DFT results

Ga7N5As2 in R3m
functional: PET-MAD-S 1.6 (machine-learned potential)
shear modulus (Hill average): 40.82 GPa
Young's modulus (Hill average): 106.2 GPa
elastic constant C11: 194.9 GPa
elastic constant C12: 86.49 GPa
elastic constant C13: 33.43 GPa
elastic constant C33: 133.7 GPa

Pb$_{2}$MgSSe$_{2}$ in Imm2, ε_[100] = -0.75%, uniaxial
functional: PET-OMat-S (machine-learned potential)
volume: 26 Å³/atom

ordered Cd$_{0.6}$Hg$_{0.4}$Te in R3m
functional: DFT-PBEsol
bulk modulus: 42 GPa

Li$_{5}$H$_{4}$F in R$\bar{3}$m
functional: hybrid DFT (HSE06)
calculated band gap: 4.7 eV

AgGaCl$_{3}$Br in P1, ε_[100] = +1%, uniaxial
functional: PET-OMAD-S (machine-learned potential)
volume: 30 Å³/atom

TiNiPd2 in F222
functional: DFT (LDA)
calculated band gap: 0.0 eV

Ti$_{2}$TaMo$_{3}$ in P4mm
functional: DFT-PBEsol
bulk modulus: 194 GPa

KLaTi$_{2}$O$_{6}$ in P4/mmm
functional: DFT (r2SCAN)
formation energy: -3.4 eV/atom

SnWMoS$_{6}$ in Cm, ε_[010] = +1%, uniaxial
functional: MACE-MPA-0+D3(BJ) (machine-learned potential)
volume: 20 Å³/atom

MgTaCo$_{2}$ in P4/mmm
functional: hybrid DFT (HSE06)
remark: doubtful
formation energy: -0.2 eV/atom

PdB$_{2}$O$_{4}$ in C2/c
functional: DFT-PBEsol
volume: 9 Å³/atom
experiment: PdB2O4 (I-42d): volume 9.24 Å³/atom (diffraction)

SrPdH$_{6}$ in R$\bar{3}$m
functional: DFT-PBEsol
elastic constant C13: 22.10 GPa
elastic constant C33: 62.82 GPa
elastic constant C44: 24.97 GPa
Poisson's ratio (Hill average): 0.226
longitudinal speed of sound in a polycrystal: 4.122 km/s
transverse speed of sound in a polycrystal: 2.453 km/s

CuInTe2 in I-42d, -0.5% biaxial strain in the (110) plane
functional: revM06
calculated smallest direct gap: 2.512 eV
experiment: unstrained CuInTe2 (chalcopyrite, I-42d): band gap 1.01 eV

niobium(IV) sulfide in P6$_{3}$/mmc
functional: rVV10
volume: 20 Å³/atom

ordered RuOI$_{0.5}$Br$_{1.5}$ in P1
functional: rVV10
remark: doubtful: it relaxed to a cell whose proportions differ from the given one's by over 8%
density of states within about 0.2 eV of the Fermi level: 0.360 states/eV per atom

Na$_{2}$LiRhH$_{6}$ in P$\bar{3}$m1, (0001) plane strained biaxially by -1.6%
functional: PET-MAD-S 1.6 (machine-learned potential)
remark: without LO-TO splitting
highest zone-center phonon: 1910 cm-1